DFT results

Formula	Symmetry	Case	experiment	Theory	Remark	Result
h-BN	P63/mmc, no. 194	+2% [1-100] uniaxial strain	-	vdW-DF-cx	-	softest optical mode frequency at q = 0 (negative if unstable) 52.65 1/cm
Na2WO4	Fd-3m, no. 227	(001) biaxial strain, ε = +1.6%	unstrained Na2WO4 (Fd-3m): volume 13.59 Å³/atom (298 K, diffraction)	MACE-MPA-0 (machine-learned potential)	-	average volume per atom 14.6 A^3/atom
ordered CdS0.8Se0.2	C2/m, no. 12	-	-	GGA-PBE	-	average distance from the Cd site to its 6 nearest neighbors 2.776 Å
Ce3Ga	Pm-3m, no. 221	-	-	GGA-PBE	-	calculated E_g 0.00 eV
BaTi2O5	C2, no. 5	-	-	HSE	-	calculated smallest direct gap 4.081 eV
ordered Mg0.5Cd0.5Ga2O4	F-43m, no. 216	-	-	r2SCAN+rVV10	doubtful: it includes the strain energy of another functional's geometry	formation enthalpy -2.19 eV per atom
TaNbCN	Pmm2, no. 25	-	-	rVV10	-	average volume per atom 11.5 A^3/atom
YAl2Ge2	P-3m1, no. 164	-	-	GGA-PBEsol	-	electronic DOS in a window of about ±0.2 eV centered on the Fermi energy 0.307 states/eV per atom; ħω_p (directional average) 4.741 eV; basal-plane Drude plasma energy ħω_p 5.650 eV; ħω_p,c 1.894 eV; (ρλ)_avg over directions 17.79 10⁻¹⁶ Ω m²; basal-plane ρλ 12.72 10⁻¹⁶ Ω m²
ordered W0.5Mo0.5O3	P21, no. 4	-	-	SevenNet-0 (machine-learned potential)	-	Hill-averaged shear modulus G_H 44.32 GPa; Young's modulus E in the Hill approximation 103.2 GPa; Poisson's ratio (Hill) 0.164; longitudinal wave velocity of the polycrystalline aggregate 4.522 km/s; aggregate shear-wave velocity V_S 2.867 km/s; Θ_D (elastic) 385.3 K
HfSn3O8	Pmmm	+4.5% biaxial strain in the (010) plane	-	HSE06@PBE	-	calculated smallest direct gap 2.583 eV
Sc2BiO4Br	P4/mmm, no. 123	-	-	MACE-MPA-0 (machine-learned potential)	-	softest optical mode frequency at q = 0 (negative if unstable) 27.78 1/cm
Na3VO4	I-42m, no. 121	(001) biaxial strain, ε = +1.6%	-	SevenNet-l3i5 (machine-learned potential)	-	strain energy E_s 1.073 meV per atom; half-trace of the in-plane stress tensor (compression negative) 0.674 GPa
high-temperature hexagonal CsCuCl3	-	3 GPa	-	GGA-PBEsol	-	magnetic moment 0.00 μB per atom
Ga4Te3S	P3m1	-2% biaxial strain in the (0001) plane	-	PET-OMat-S+D3(BJ) (machine-learned potential)	without LO-TO splitting	top zone-centre optical mode 298 1/cm
Pt2FeVO6	C2/c, no. 15	-	-	r²SCAN	-	magnetic moment 0.00 μB per atom
Zn2SeTe	P3m1	+1.5% biaxial strain in the (11-20) plane, other dimensions held	unstrained ZnSe0.5Te0.5 (alloy, F-43m): band gap 2.12 eV	HSE06@PBE	-	calculated smallest direct gap 1.072 eV